Calculated properties

cubic O3Tl2; HSEsol; mean atomic volume: 14.2 A^3/atom; vs experiment: volume = 14.61 Å³/atom (diffraction)
skutterudite LaRu4Sb12; HSE06+D3; mean atomic volume: 22.4 A^3/atom
triclinic S11Ta2Tl4 (P-1); r²SCAN+D4; a-axis lattice constant: 7.859 Å; b-axis lattice constant: 8.927 Å; cell length c: 13.357 Å; α: 72.57 °; lattice angle β: 88.63 °; lattice angle γ: 85.68 °
D022 Pd3Ta (I4/mmm); DFT-HSE06; magnetic moment: 0.04 μB/atom
W5B21 (P63/m); revPBE (remark: in the model cell's axes, which needn't be the real crystal's); elastic constant C11: 598 GPa; elastic constant C12: 106 GPa; elastic constant C13: 140 GPa; elastic constant C33: 518 GPa; elastic constant C44: 252 GPa; elastic constant C66: 246 GPa
Cd2SiO4 (Fddd); rVV10, Reuss's bound, as under hydrostatic pressure; bulk modulus B: 112 GPa; vs experiment: bulk modulus = 119.2 GPa (single crystal, 298 K, single-crystal X-ray diffraction in a diamond-anvil cell to 9.51 GPa)
orthorhombic O18Pb2Se5V3 (Pnma); BLYP (remark: it relaxed far from the starting structure); spin contribution to the V magnetic moment: 0.67 Bohr magnetons
O3-CoLiO2; r²SCAN+rVV10; a-axis lattice constant: 2.802 Å; cell length c: 13.874 Å; vs experiment: a = 2.813, c = 14.042 Å (powder, hydrothermal, 200 C, 150 nm platelets, XRD)
ferruccite (BF4Na); rVV10; formation energy: -3.03 eV/atom; vs experiment: formation enthalpy = -1844 kJ/mol, or -3.186 eV/atom (298.15 K, National Bureau of Standards critical evaluation of thermochemical measurements)
ulexite (NaCaB5O6(OH)6·5H2O); rev-vdW-DF2; formation energy: -1.69 eV/atom
HfAu (P4/nmm); DFT-HSE06; a-axis lattice constant: 3.488 Å; cell length c: 6.376 Å; vs experiment: a = 3.46 Å (TiCu type (B11))
CsCl-type ClH4N (P-43m); r²SCAN0; a-axis lattice constant: 3.830 Å
D019 Al3Y (P6_3/mmc); PET-OMat (a learned potential that was trained on PBE), at its own relaxed structure and not DFT's; formation energy: -0.43 eV/atom; vs experiment: formation enthalpy = -186 kJ/mol (give or take 0.019, at 298 K, by high-temperature Calvet calorimetry)
NbFeSb (F-43m); DFT-PBEsol; spin contribution to the Nb magnetic moment: 0.00 Bohr magnetons; spin contribution to the Fe magnetic moment: 0.00 Bohr magnetons
szomolnokite (FeSO4·H2O); vdW-DF-cx; a-axis lattice constant: 6.921 Å; b-axis lattice constant: 7.709 Å; cell length c: 7.565 Å; lattice angle β: 116.02 °; vs experiment: a = 7.086, b = 7.55 Å (295 K, synchrotron powder X-ray diffraction, on the paper's own axes)
defect chalcopyrite Ga2HgSe4 (I-4), geometry from r2SCAN plus rVV10 nonlocal correlation; PBE0; calculated electronic band gap: 2.50 eV; vs experiment: band gap = 1.95 eV (300 K, unpolarized, optical absorption)
Er-211 (BaCuEr2O5); HSEsol; electronic contribution to the dielectric constant: 4.26
cubic AlP; DFT-HSE06; calculated minimum vertical gap between the valence and conduction bands: 4.13 eV; vs experiment: smallest direct gap = 3.6 eV (298 K, at zone centre)
hexagonal Mn5Si3 (P63/mcm); AM05; a-axis lattice constant: 6.667 Å; cell length c: 4.539 Å; vs experiment: a = 6.91, c = 4.81 Å (D8_8)
cubic NV; DFT-r2SCAN; mean atomic volume: 8.9 A^3/atom; vs experiment: volume = 8.82 Å³/atom (293 K, diffraction)
hexagonal PbPt; rev-vdW-DF2; mean atomic volume: 22.7 A^3/atom; vs experiment: volume = 21.49 Å³/atom (diffraction)
orthorhombic S3SnZr (Pnma); LAK; calculated minimum vertical gap between the valence and conduction bands: 1.49 eV; vs experiment: band gap = 1.21 eV (powder, optical measurement)
xenotime O4PY (I4_1/amd); HSE06+D3; calculated minimum vertical gap between the valence and conduction bands: 8.18 eV; vs experiment: optical gap = 8.55 eV (powder, 7 K, exciton peak in VUV luminescence excitation spectrum)
orthorhombic BFeO4Pb (Pnma); DFT-HSE06; bulk modulus B: 67 GPa
GdN (Fm-3m); PBE+D3; mean atomic volume: 15.1 A^3/atom; vs experiment: volume = 15.62 Å³/atom (diffraction)
monoclinic F6GdK3 (P2_1/c); r²SCAN+D3 (remark: the highest polar mode's); TO(Γ) frequency: 383 cm-1
antiferroelectric orthorhombic HfO3Pb; vdW-DF2; elastic constant C33: 230 GPa; elastic constant C44: 71.3 GPa; elastic constant C66: 74.6 GPa
monoclinic AsK3S11Ta2 (Cc), r²SCAN-relaxed geometry; an optimally tuned hybrid with spin-orbit coupling; calculated minimum vertical gap between the valence and conduction bands: 3.39 eV; vs experiment: optical gap = 2.21 eV (powder, electronic absorption spectroscopy)
SrIn2O4 (Pnma); DFT-r2SCAN; a-axis lattice constant: 9.850 Å; b-axis lattice constant: 3.276 Å; cell length c: 11.531 Å; vs experiment: a = 9.809, b = 3.265, c = 11.449 Å (diffraction, on the paper's own axes)
orthorhombic CsDyTe3Zn (Cmcm); r²SCAN+rVV10; mean atomic volume: 35.4 A^3/atom; vs experiment: volume = 35.46 Å³/atom (153 K, diffraction)
AgCl6Cs2Sb double perovskite (Fm-3m); HSE06+D3; formation energy: -1.50 eV/atom
rock-salt BrRb (Fm-3m); DFT-r2SCAN; a-axis lattice constant: 6.940 Å; vs experiment: a = 6.854 Å (NaCl structure)